DFT results

r2SCAN with HSE06 band edges + a polaron self-interaction correction gives B incorporated on the Ga sublattice (B_Ga) in monoclinic Ga₂O₃ (4i site, CN = 4 (O), mean d = 1.85 Å) a zero-phonon line (ZPL) for electron capture at q = +1 of 3.20 eV, a structural relaxation energy after a defect of charge +1 captures an electron of 1.48 eV, an average vibrational quantum for electron capture by a centre of charge +1 of 64 meV, a lower limit of the Huang-Rhys parameter for electron capture at q = +1 of 23.1, a classical activation energy for non-radiative electron capture by a centre of charge +1 of 0.49 eV and a PL band width W(300 K) for electron capture by the +1 state of 0.79 eV.
DD-PBE0 on r2SCAN+rVV10 geometries gives orthorhombic ScLaO₃ a theoretical bandgap of 6.06 eV. In experiments on it, the band gap is 6.0 eV (onset of optical conductivity).
ωB97M-V/C-PCM//B3LYP-D4 predicts that the aqueous cleavage of the Si-Si bond of SiH(OH)-SiH2 in the ring SiH(OH)(SiH2)3 (a cluster model of amorphous silicon) by OH⁻ (microsolvated by 3 extra waters, 1 mol/L etchant, associative route) (remark: this method missed its lab check) has a ΔG‡(25 °C, largest rise from reactants or any earlier minimum) of 45.9 kJ mol⁻¹ and a log10(k_Eyring/s⁻¹) per bond at 25 °C with 1 mol/L etchant of 4.8.
rev-vdW-DF2 predicts that the reaction Al(iPr-amd)(CH3)2* → Al(iPr-amd)(CH3)* + CH3* on Al/Co-terminated CoAl(110) (iPr-amd: N,N'-diisopropylacetamidinate) (remark: this method missed its lab check) has an activation barrier relative to the adsorbed reactant of 0.00 eV and a TS energy vs. gas-phase reactant of -1.36 eV.
r2SCAN-D4//ωB97X-D3(BJ) gives the gas-phase dissociative ionization e⁻ + Co(EtCp)2 → Co(EtCp) + EtCp⁺ + 2 e⁻ (remark: not checked against measurements; a ground state's spin is unsure) a thermochemical threshold at 0 K of 11.81 eV.
RPBE on rescaled rev-vdW-DF2 geometries predicts that Si-terminated MnP-type RhSi(011) with one Si atom replaced by S at a depth of 1.4 Å (cell edges b₀ < a₀ < c₀, S sits off the site in the optimized structure) (remark: the same calculation in rev-vdW-DF2 missed its lab check on pure metals; reference state: run without spin, though it may be magnetic) has an energy of the impurity at this site relative to the same kind of site 4.2 Å deep (negative means more stable here) of -0.62 eV.
ωB97M-V//PBE0-D3(BJ) predicts that gaseous VI2 has an energy of the broken-symmetry doublet relative to the quartet of 80.6 kJ mol⁻¹.
rev-vdW-DF2 gives Ni(iPr-dad)2 adsorbed on Al/Ni-terminated NiAl(110) (iPr-dad: 1,4-diisopropyl-1,4-diazabutadiene) (remark: this method missed its lab check on binding energies) a harmonic Gibbs free energy of adsorption at 10 Pa and 200 °C of 0.29 eV, a harmonic Gibbs free energy of adsorption at 10 Pa and 300 °C of 0.59 eV and a harmonic Gibbs free energy of adsorption at 10 Pa and 400 °C of 0.88 eV.
HSE06 on r2SCAN geometries gives a Ga atom (bonded to 4 O; 2.94 Å from the defect) at interstitial H (charge +1; as a hydroxyl; nearest metals Zn at 2.4 Å, In at 2.6 Å, In at 2.7 Å, In at 2.8 Å and In at 2.8 Å) in a-InGaZnO₄ obtained at a quenching rate of 3 K ps⁻¹ (remark: such values missed their lab check; a learned potential made the glass) a gallium-71 quadrupolar coupling C_Q of -10.4 MHz.
PBEsol predicts that AlN (P63mc) (wurtzite structure, in tension along [2-1-13], other stresses relaxed) (remark: the same calculation in r2SCAN missed its lab check) has an ideal tensile strength σ_ideal at the first Cauchy stress maximum of 41.8 GPa.
r2SCAN + T-matrix and Boltzmann transport predicts that O incorporated on the N sublattice (O_N) in beta-Si₃N₄ (N 2c site on the threefold axis, -1 charge state, free-carrier scattering neglected, defect concentration 1 × 10²⁰ cm⁻³, directionally averaged) (remark: this method missed its lab check on dopants that give free carriers; this method makes the pure crystal's conductivity far too high) has a κ_lat at 300 K with the defects modeled as pure mass disorder of 203 W m-1 K-1.
HSE06 gives vacancy-compensated HfO₂:Al (space group Pca21, 12.5 at.% Al on a cation basis, 3.12% of O sites empty, dopants filling neighboring cation planes ⊥ c in turn) (0 GPa, relaxed Hf₂₈Al₄O₆₂ supercell, single domain, 1-axis on the long axis, 3-axis on the polarization vector as defined from cubic fluorite) (remark: not checked against measurements) an e33 piezoelectric coefficient of -1.30 C m⁻², an e31 piezoelectric coefficient of -2.50 C m⁻², an e32 piezoelectric coefficient of -1.38 C m⁻², an e15 piezoelectric coefficient of -0.49 C m⁻² and an e24 piezoelectric coefficient of 0.72 C m⁻².
HSE06 predicts that CdRh₂La₂ (P4/mbm, tetragonal) (geometry optimized at the r²SCAN level) has an areal ballistic conductance for transport normal to the (001) plane of 0.407 ×10¹⁵ S/m², an areal ballistic conductance for transport normal to the (100) plane of 0.302 ×10¹⁵ S/m², an areal ballistic conductance for transport normal to the (110) plane of 0.283 ×10¹⁵ S/m², an areal ballistic conductance for transport normal to the (101) plane of 0.389 ×10¹⁵ S/m² and an areal ballistic conductance for transport normal to the (111) plane of 0.376 ×10¹⁵ S/m².
r2SCAN predicts that an O atom (bonded to 3 In at 2.05 to 2.08 Å) in non-crystalline In–Ga–Zn oxide with [In]:[Ga]:[Zn] = 4:1:1 (non-defective cell, melt-quench realization 1) (remark: such values missed their lab check; a learned potential made the glass) has a ¹⁷O NMR quadrupolar coupling parameter C_Q of 6.51 MHz and a quadrupole asymmetry parameter η of 0.19.
HSE06 gives In-doped wurtzite Al₀.₆₇Sc₀.₃₃N with In on 2.08% of cation sites (0 GPa, Al₃₁Sc₁₆InN₄₈ quasirandom supercell, single configuration, one polar domain) (remark: the same calculation in r2SCAN+rVV10 missed its lab check) a piezoelectric charge constant d33 of 22.3 pm/V, a piezoelectric charge constant d31 of -8.0 pm/V, a piezoelectric charge constant d15 of -2.3 pm/V and a substrate-clamped piezoelectric response d33,f along c of 12.00 pm/V.
r2SCAN+rVV10 gives Al-doped wurtzite Ga₀.₇₅Sc₀.₂₅N with Al on 16.7% of cation sites (0 GPa, Ga₂₈Sc₁₂Al₈N₄₈ quasirandom supercell, single configuration, one polar domain) (remark: not checked against measurements) an e33 piezoelectric coefficient of 1.67 C m⁻², an e31 piezoelectric coefficient of -0.56 C m⁻², an e15 piezoelectric coefficient of -0.28 C m⁻² and a piezoelectric stress constant e31,f of a clamped thin film of -1.33 C m⁻².